First-principles data

| Compound | Symmetry | System | Method | Result | experimental value |
|---|---|---|---|---|---|
| Au2Ti | I4/mmm | under biaxial strain of -0.8% in the (001) plane | DFT (PBEsol) | unit-cell edge length a 3.386 angstrom; cell parameter along the c axis 8.517 angstrom; ρ 15.03 g/cm^3; mean distance to the closest neighbouring atom 2.774 angstrom; shortest Ti–X distance (X in the first shell) 2.774 angstrom; maximum distance from Ti to its first-shell neighbors 2.857 angstrom | unstrained Au2Ti (I4/mmm): a = 3.419 Å |
| AuInMn2 | P4/mmm | under biaxial strain of +1% in the (110) plane | DFT (PBE) | unit-cell edge length a 3.424 angstrom; cell parameter along the c axis 5.980 angstrom; ρ 9.987 g/cm^3; mean distance to the closest neighbouring atom 2.781 angstrom; shortest In–X distance (X in the first shell) 2.900 angstrom; maximum distance from In to its first-shell neighbors 2.990 angstrom | - |
| MnSiO3 | C2/c | - | PBE+U | unit-cell edge length a 10.23 angstrom; b 9.271 angstrom; cell parameter along the c axis 5.460 angstrom; lattice angle β of the conventional cell 110.7 degrees | - |
| CrO3 | Ama2 | - | PBE+D3(BJ) | unit-cell edge length a 5.749 angstrom; b 8.479 angstrom; cell parameter along the c axis 4.782 angstrom; ρ 2.850 g/cm^3; mean distance to the closest neighbouring atom 1.626 angstrom; shortest Cr–X distance (X in the first shell) 1.581 angstrom | a = 5.743, b = 8.557, c = 4.789 Å (diffraction, on the paper's own axes), density 2.81 g/cm³ (orthorhombic) |